Within hybrid DFT (HSE06), KYMg4Se4S2 (P-3m1) (temperature: 300) is found to have a lattice thermal conductivity along the most conductive direction at 300 K from the Boltzmann transport equation with HSE06 of 9.28 W/(m K), a mean phonon thermal conductivity κph at 300 K for isotopically pure material (Boltzmann transport, HSE06) of 7.21 W/(m K), a proportion of heat-carrying phonon scattering due to 4-phonon interactions at 300 K (Peierls-Boltzmann equation, HSE06 hybrid functional) of 13.0 %, a HSE06 BTE mean free path Λ50 at 50% thermal conductivity accumulation at 300 K of 28.8 nm, a lattice contribution to the a-axis thermal conductivity at 300 K (HSE06 + BTE) of 9.28 W/(m K) and a b-axis lattice thermal conductivity at 300 K (HSE06, phonon BTE) of 9.28 W/(m K).

NiCr2O7 (P21/c) was studied in r2SCAN+U, where its density ρ equals 3.12 g/cm^3 and its energy relative to competing phases equals 15 meV per atom.

Within DFT (r2SCAN), Na4NbO4 (I4/mmm) is found to have a calculated energy band gap of 0.6 eV.

KBeH3 (P63/mmc) (temperature: 300) was studied in DFT (r2SCAN), where its c-axis lattice thermal conductivity at 300 K from the Boltzmann transport equation with r2SCAN equals 16.16 W/(m K).

Within DFT (r2SCAN), Ru3OsGa4Al4 (P3212) is found to have a density ρ of 8.80 g/cm^3, an energy relative to competing phases of 21 meV per atom and an E_coh per atom of 4.95 eV/atom.

The (01-13) surface plane of GaSCl (P3m1) was studied in r2SCAN+rVV10, where its surface energy γ equals 0.3 J/m2.

Within DFT (r2SCAN), HoCo2CuB2 (Cmmm) (remark: 4f moments left out) is found to have a magnetic moment of 0.0 μB/atom.

Within DFT (r2SCAN), K2BaO (P4/nmm) is found to have a volume of 49 Å3/atom.

Cs2LuGaO4 (P1) was studied in DFT (r2SCAN), where its volume equals 22 Å3/atom.

Th2CdP2O2 (P-4m2) was studied in DFT (r2SCAN), where its density ρ equals 8.14 g/cm^3, its energy relative to competing phases equals 4 meV per atom and its E_coh per atom equals 6.00 eV/atom.

Within DFT-PBEsol, LiGe (Cmcm) is found to have a density ρ of 3.99 g/cm^3, an energy relative to competing phases of 47 meV per atom and a DOS(EF) of 0.21 per eV per atom. In the lab, LiGe (I41/a) shows a density of 3.75 g/cm³.

Within r2SCAN+rVV10, Cd3SiAs6 (Pnn2) is found to have a bulk modulus K of 53 GPa.

Within r2SCAN+rVV10, with independent particles, VW2B6 (R-3m) is found to have a 248 nm k value of the film of 1.91 and a film RI at 248 nm of 2.61.

KAcTe2 (R-3m) was studied in r2SCAN+rVV10, where its ΔEf equals -1.8 eV/atom.

Within Boltzmann equation in r2SCAN+rVV10, Ca2SnO4 (Pbam) (temperature: 300) is found to have a r2SCAN BTE lattice thermal conductivity at 300 K, averaged over x, y and z of 12.57 W/(m K), a lattice thermal conductivity along the least conductive direction at 300 K (dispersion-corrected r2SCAN) of 9.52 W/(m K), a r2SCAN+rVV10 anisotropy ratio (max/min) of the lattice thermal conductivity at 300 K of 1.9, a mean phonon Γ/ω (r2SCAN+vdW, 300 K) of 1.3 % and a r2SCAN BTE coherent share of κ_lat at 300 K of 2.86 %.

Within r2SCAN+rVV10, MgHgTe2 (I-42d) is found to have a bulk modulus K of 41 GPa.

Sc3AlN (Pm-3m) was studied in linear response in r2SCAN, where its electron-phonon coupling constant λ equals 0.19.

Within hybrid DFT (HSE06), Ag2CdGeS4 (I-42m) is found to have a calculated minimum vertical gap between the valence and conduction bands of 1.64 eV. In the lab, Ag2CdGeS4 (Pna21) shows a band gap of 2.32 eV (UV/vis/NIR diffuse reflectance).

Within DFT (r2SCAN), Fe2CoRh (Fm-3m) is found to have a ΔEf of -0.2 eV/atom.

The (110) surface of RbKPdP2 (Cmc21) was studied in r2SCAN+rVV10, where its surface energy γ equals 0.5 J/m2.

Within DFT (r2SCAN), Ag2BiHg2Al4SbTe6 (Pmm2) is found to have a ΔEf of -0.3 eV/atom.

Within r2SCAN+rVV10, chalcopyrite LiAlTe2 is found to have a bulk modulus K of 32 GPa.

Within DFT (r2SCAN), YSbTe4 (P4/nmm) is found to have a plasma frequency along the a axis of 8.25 eV, an intraband plasma frequency for b-axis polarisation of 8.25 eV, an ωp (E ∥ c) of 0.52 eV and a r2SCAN plasma frequency spread Δωp (max − min) of 7.73 eV.

Within DFT (r2SCAN), CsNaCaI4 (Pnma) is found to have a volume of 43 Å3/atom.